Computed values

We ran PET-OMat-S (machine-learned potential) on B2 NiTi and found that its volume is 13.6 Å³/atom. As measured, NiTi (P21/m) has a volume of 13.70 Å³/atom (diffraction). When hcp Mg (P6<sub>3</sub>/mmc) (-2.4% (11-20) biaxial strain) is calculated with GGA-PBEsol, the strain normal to the (11-20) plane is 2.252 %. We ran PET-OMat-S (machine-learned potential) on TaNb<sub>2</sub>Ru<sub>9</sub> (Cmmm) (remark: without LO-TO splitting) and found that its highest zone-center phonon frequency is 196 cm-1. When TaRuS<sub>4</sub> (P2<sub>1</sub>/c) (under 5 GPa) is calculated with DFT-LDA, the calculated band gap is 0.00 eV. When a 2D form of W<sub>3</sub>S<sub>5</sub>Se (uniaxial ε = +1.5% along the shortest lattice translation) is calculated with HSE06@PBE (remark: doubtful), the electron affinity is 3.46 eV. When In<sub>2</sub>GaN<sub>2</sub>As (Imm2) is calculated with PET-OMAD-S (machine-learned potential), the shear modulus (Hill average) is 39.68 GPa, the Young's modulus (Hill average) is 105.3 GPa, the Poisson's ratio (Hill average) is 0.327, the Vickers hardness (empirical estimate) is 5.991 GPa, the longitudinal speed of sound in a polycrystal is 4.924 km/s and the transverse speed of sound in a polycrystal is 2.498 km/s. When Sn<sub>4</sub>AsF<sub>4</sub>Cl (Cm) (under 3 GPa) is calculated with rev-vdW-DF2, the longest distance from As to its first shell of neighbours is 2.761 Å and the change in volume is -10.33 %. We ran SevenNet-l3i5 (machine-learned potential) on TiReSi (P-62m) (uniaxial [0001] strain of +3%) and found that its volume is 14.6 Å³/atom. When IrWO<sub>5</sub> (Amm2) (+1.6% (001) biaxial strain) is calculated with r²SCAN, the density of states within about 0.2 eV of the Fermi level is 0.259 states/eV per atom, the largest spin moment on one atom is 0.000 μB, the energy relative to the unstrained cell is 11.74 meV/atom and the mean in-plane stress, positive in tension is 9.072 GPa. We ran rVV10 on InB2N3 (Fmm2) and found that its volume is 11.3 Å³/atom. When MgSnO<sub>2</sub> (P2<sub>1</sub>/m) (+1% strain along the [010] axis, no transverse cell relaxation) is calculated with MACE-MPA-0 (machine-learned potential), the energy relative to the unstrained cell is 0.332 meV/atom and the uniaxial stress, positive in tension is 0.653 GPa. We ran PW91 on Mn<sub>3</sub>Co<sub>3</sub>AsP<sub>2</sub> (P-62m) and found that its net magnetic moment is 1.01 μB/atom. When RbPbBr<sub>3</sub> (Pm-3m) (under 2 GPa) is calculated with r²SCAN, the volume is 38.1 Å³/atom. When InGa<sub>2</sub>Bi<sub>3</sub> (I-4m2) (biaxially strained by +3% in the (001) plane, cell otherwise fixed) is calculated with PBEsol+D3(BJ), the calculated band gap is 0.00 eV. When A15 Mo3Os (Pm-3n) (+1.2% biaxial strain in the (001) plane) is calculated with GGA-PBEsol (remark: without LO-TO splitting), the highest zone-center phonon frequency is 282 cm-1. When wurtzite SiC (under 5 GPa) is calculated with GGA-PBE, the change in volume is -2.220 %. When YAgGe (P-62m) (-3% uniaxial strain along [11-20]) is calculated with GGA-PBEsol, the energy relative to the unstrained cell is 7.549 meV/atom and the uniaxial stress, positive in tension is -4.079 GPa. When ordered Sc<sub>0.5</sub>Al<sub>0.5</sub>N (P4/mmm) (+1.5% (100) biaxial strain) is calculated with GGA-PBE, the calculated smallest direct gap is 0.708 eV. We ran GGA-PBE on Pt<sub>2</sub>TaSi (Pmc2<sub>1</sub>) (uniaxial [001] strain of +1.5%) and found that its volume is 16.1 Å³/atom. When Ni<sub>3</sub>Fe (C2/m) is calculated with GGA-PBE, the net magnetic moment is 1.16 μB/atom. In experiments on Fe0.25Ni0.75 (Pm-3m), the saturation moment per atom is 1.22 μB (single crystal, 300 K, atomically ordered, volume magnetization). We ran RPBE on Ni2SeS (P-6m2) and found that its volume is 14.9 Å³/atom. We ran PET-OMat-S (machine-learned potential) on CuZr (Cm) and found that its energy relative to the CsCl type structure is -25.26 meV/atom. When ordered In<sub>0.5</sub>Al<sub>0.5</sub>P (P-4m2) (-1% (001) biaxial strain) is calculated with GGA-PBEsol, the energy relative to the unstrained cell is 1.548 meV/atom and the mean in-plane stress, positive in tension is -1.088 GPa. We ran HSE on YAl<sub>3</sub>B<sub>2</sub>N<sub>6</sub> (P3m1) and found that its calculated smallest direct gap is 3.586 eV. We ran GGA-PBE on ZnSe (P4/nmm) (+3% biaxial strain in the (001) plane) and found that its calculated smallest direct gap is 1.105 eV. Experiment gives unstrained ZnSe (zincblende, F-43m) a band gap of 2.67 eV. We ran GGA-PBEsol on TiWO5 (Pmn21) (-1% biaxial strain in the (010) plane) and found that its longest distance from W to its first shell of neighbours is 2.133 Å and its strain normal to the (010) plane is 0.719 %. We ran r²SCAN on Hf2SnSiO8 (I-4m2) (remark: doubtful) and found that its hole mass (harmonic mean over directions) is 4.000 m_e. We ran MACE-MPA-0 (machine-learned potential) on FeSn2 (Fmmm) and found that its formation energy is 0.03 eV/atom. We ran rev-vdW-DF2 on MgCu2O3 (P4mm) (at 3 GPa) and found that its change in volume is -9.944 %. We ran GGA-PBEsol on half-Heusler IrMnSb (F-43m) (uniaxial [001] strain of -1.2%) and found that its net magnetic moment is 1.00 μB/atom. As measured, unstrained IrMnSb (C1_b half-Heusler, F-43m) has a saturation moment per atom of 1.27 μB. When a 2D form of GeSSe is calculated with GGA-PBEsol, the lowest optical phonon at the zone centre (negative if imaginary) is 134.0 cm⁻¹. We ran GGA-PBEsol on argutite (GeO<sub>2</sub>) (under 2.5 GPa) and found that its lowest optical phonon at the zone centre (negative if imaginary) is 146.9 cm⁻¹, its mean electronic relative permittivity is 4.349 and its long-wavelength refractive index (mean over directions) is 2.086. Experimentally, GeO2 (P42/mnm) at ambient pressure has an electronic permittivity of 4.4 (along c). Experimentally, GeO2 (tetragonal, rutile, P42/mnm) at ambient pressure has a refractive index of 2.05.